First-principles data

According to DFT (r2SCAN), rhombohedral Sc₃GaO₆ (No. 146) (remark: doubtful: it includes the strain energy of another functional's geometry) has an E_form of -3.33 eV/atom. At the GLLB-SC level, monoclinic Mg₆SSe₂Te₃ (No. 8) shows a hole effective mass (harmonic mean over directions) of 0.696 m₀. According to DFT (r2SCAN), the neutral Li interstitial in ReO3-type tungsten trioxide (in the tungsten-rich limit, using a cell of 32 atoms) (remark: doubtful) has an E_f of -3.21 eV. At the DFT (r2SCAN) level, a (112̄0)-oriented surface of trigonal ZnCd₂Se₂Te (No. 156) (8.8 Å thick layer) shows an E_surf of 0.34 J m⁻². According to WC, monoclinic ordered GaP₀.₈As₀.₂ (No. 8) has an average electron effective mass of 0.08 m₀. According to rSCAN, a neutral vacancy on the Ni sublattice in trigonal CoNiCu (No. 156) (27-atom supercell, referenced to the pure elements) (remark: doubtful: it includes the strain energy of another functional's geometry) has an E_f of 1.64 eV. According to SCAN, a (112̄0)-oriented surface of rhombohedral ordered Ga₀.₂Al₀.₈P₀.₈As₀.₂ (No. 160) (3.9 Å thick layer) has an E_vac − E_VBM of 6.16 eV. According to DFT-PBE, monoclinic yttrium tantalate (YTaO₄) (No. 14) has a volume of 13.2 Å3/atom. Measurements on YTaO4 (P2/c) find a volume of 12.22 Å³/atom (diffraction). At the DFT (r2SCAN) level, monoclinic ordered Al₀.₇₅Ga₀.₂₅As₀.₇₅Sb₀.₂₅ (No. 6) shows a density of 4.236 g/cm³, an average nearest-neighbor distance of 2.484 Å, a cell parameter a of 5.785 Å, a unit cell dimension b of 4.103 Å, a lattice parameter c of 8.212 Å and a β (conventional cell) of 90.07 degrees. At the GFN1-xTB (tight binding) level, orthorhombic ordered Al₀.₅Ga₀.₅P₀.₇₅As₀.₂₅ (No. 38) shows a G_Hill of 33.99 GPa, a VRH-averaged elastic modulus E of 85.87 GPa, a ν_VRH of 0.263, a calculated Vickers hardness (empirical relation) of 5.133 GPa, a vL (polycrystal) of 5.572 km/s and a transverse elastic wave velocity in the polycrystal of 3.160 km/s. According to DFT (LDA), a (112̄0)-oriented surface of rhombohedral PdCoOSe (No. 160) (9.5 Å thick layer) has an average DOS within approximately ±0.2 eV of the Fermi level of 0.728 states/eV per atom. At the DFT (r2SCAN) level, a sheet of TiBr3 (R-3) (2 layers) shows a maximum local spin moment of 0.849 μB.